At the SevenNet-0 (machine-learned potential) level, rhombohedral ScInGa$_2$O$_6$ [R3, #146] shows an elastic constant C44 of 63.50 GPa, a Poisson's ratio (Hill average) of 0.335, a longitudinal speed of sound in a polycrystal of 6.775 km/s, a transverse speed of sound in a polycrystal of 3.371 km/s and an elastic Debye temperature of 502.1 K.
As measured, unstrained TiN (B1, Fm-3m) has a Debye temperature of 636 K (calorimetric, computed per mole of metal atoms, not per mole of all atoms, low-temperature specific heat). As measured, unstrained TiN (Fm-3m) has a Poisson's ratio of 0.19 (polycrystal, 298 K), a longitudinal speed of sound of 9.4 km/s (Brillouin scattering) and a transverse speed of sound of 5.72 km/s (Brillouin scattering). As measured, unstrained TiN (cubic, Fm-3m) has a C44 of 163 GPa. According to LDA, cubic titanium nitride [Fm$\bar{3}$m, #225] (constrained to the HfN lattice) has an elastic constant C44 of 140.6 GPa, a Poisson's ratio (Hill average) of 0.142, a longitudinal speed of sound in a polycrystal of 7.617 km/s, a transverse speed of sound in a polycrystal of 4.920 km/s and an elastic Debye temperature of 720.1 K.
According to PET-OMAD-S+D3(BJ) (machine-learned potential), trigonal Al$_4$Te$_2$SeS [P3m1, #156] has an elastic constant C44 of 12.25 GPa and a Poisson's ratio (Hill average) of 0.261.
When Au (Fm-3m) is measured, the C44 is 42.3 GPa, the Poisson's ratio is 0.42 (hard drawn), the longitudinal speed of sound is 3240 m/s (293 K, hard-drawn), the transverse speed of sound is 1200 m/s (293 K, hard-drawn) and the Debye temperature is 164 K (calorimetric, from T-cubed law below 20 K). According to r2SCAN, Au [Fm-3m] has an elastic constant C44 of 26.04 GPa, a Poisson's ratio (Hill average) of 0.443, a longitudinal speed of sound in a polycrystal of 3.103 km/s, a transverse speed of sound in a polycrystal of 0.993 km/s and an elastic Debye temperature of 129.4 K.
At the SevenNet-0 (machine-learned potential) level, MgCuO₃ [R3̄] shows an elastic constant C44 of 48.37 GPa, a Poisson's ratio (Hill average) of 0.343, a longitudinal speed of sound in a polycrystal of 6.657 km/s, a transverse speed of sound in a polycrystal of 3.255 km/s and an elastic Debye temperature of 505.3 K.
Measurements on YZn (Pm-3m) find a C44 of 47.3 GPa (single crystal, single-crystal measurement) and a Debye temperature of 306.8 K (single crystal, from elastic constants, single-crystal elastic constants). According to PBEsol, B2 YZn [Pm$\bar{3}$m, #221] has an elastic constant C44 of 47.07 GPa, a Poisson's ratio (Hill average) of 0.277, a longitudinal speed of sound in a polycrystal of 4.381 km/s, a transverse speed of sound in a polycrystal of 2.434 km/s and an elastic Debye temperature of 288.8 K.
At the MACE-MPA-0 (machine-learned potential) level, LuRh2As2 [P4/nmm] (remark: doubtful: it relaxed to a cell whose proportions differ from the given one's by over 8%) shows an elastic constant C44 of 16.33 GPa, a Poisson's ratio (Hill average) of 0.443, a longitudinal speed of sound in a polycrystal of 3.787 km/s, a transverse speed of sound in a polycrystal of 1.214 km/s and an elastic Debye temperature of 157.4 K.
Experiment gives NiO (Fm-3m) a C44 of 105 GPa (298 K, ultrasonic), a Poisson's ratio of 0.28 (single crystal, 298 K), a longitudinal speed of sound of 6.6 km/s (293 K), a transverse speed of sound of 3.65 km/s (298 K) and a Debye temperature of 578 K (NaCl structure, from elastic constants, from measured elastic constants). According to PBE, rock salt nickel oxide (remark: doubtful) has an elastic constant C44 of 41.85 GPa, a Poisson's ratio (Hill average) of 0.389, a longitudinal speed of sound in a polycrystal of 6.304 km/s, a transverse speed of sound in a polycrystal of 2.683 km/s and an elastic Debye temperature of 434.1 K.
When Pd (Fm-3m) is measured, the C44 is 71.73 GPa (fcc, single crystal, 300 K, adiabatic), the Poisson's ratio is 0.39 (fcc), the longitudinal speed of sound is 4.64 km/s (cubic, 0 K), the transverse speed of sound is 1900 m/s, or 1.9 km/s (fcc) and the Debye temperature is 275 K (fcc, 298 K, calorimetric). At the r2SCAN level, Pd [Fm-3m] shows an elastic constant C44 of 62.83 GPa, a Poisson's ratio (Hill average) of 0.396, a longitudinal speed of sound in a polycrystal of 4.516 km/s, a transverse speed of sound in a polycrystal of 1.873 km/s and an elastic Debye temperature of 255.9 K.
In the lab, LaTe (Fm-3m) shows a Debye temperature of 175 K (NaCl type, calorimetric, from specific heat at helium temperatures). At the PBEsol level, rock-salt LaTe [Fm-3m] shows an elastic constant C44 of 7.93 GPa, a Poisson's ratio (Hill average) of 0.333, a longitudinal speed of sound in a polycrystal of 3.718 km/s, a transverse speed of sound in a polycrystal of 1.861 km/s and an elastic Debye temperature of 194.6 K.
At the MACE-MPA-0 (machine-learned potential) level, PtCuAl4 [P4/mmm] shows an elastic constant C44 of 40.94 GPa, a Poisson's ratio (Hill average) of 0.330, a longitudinal speed of sound in a polycrystal of 5.193 km/s, a transverse speed of sound in a polycrystal of 2.618 km/s and an elastic Debye temperature of 339.1 K.
According to PET-OMat-S+D3(BJ) (machine-learned potential), trigonal scandium oxide [P$\bar{3}$m1, #164] (remark: doubtful: the cell is unstable against strain in DFT) has an elastic constant C44 of 92.83 GPa.
At the PET-MAD-S 1.6 (machine-learned potential) level, trigonal InGaAlSb$_3$ [P3m1, #156] shows an elastic constant C44 of 21.63 GPa.
At the CHGNet 0.3.0 (machine-learned potential) level, trigonal Al$_2$BAs$_3$ [P3m1, #156] (constrained to the Ga$_2$BAs$_3$ lattice) shows an elastic constant C44 of 13.81 GPa, a Poisson's ratio (Hill average) of 0.432, a longitudinal speed of sound in a polycrystal of 4.470 km/s, a transverse speed of sound in a polycrystal of 1.546 km/s and an elastic Debye temperature of 193.1 K.
According to PET-MAD-S 1.6 (machine-learned potential), trigonal CdZnSSe [P3m1, #156] has an elastic constant C44 of 17.22 GPa, a Poisson's ratio (Hill average) of 0.343, a longitudinal speed of sound in a polycrystal of 4.192 km/s, a transverse speed of sound in a polycrystal of 2.049 km/s and an elastic Debye temperature of 237.5 K.
According to MACE-MPA-0+D3(BJ) (machine-learned potential), rhombohedral magnesium metasilicate [R32, #155] has an elastic constant C44 of 126.8 GPa.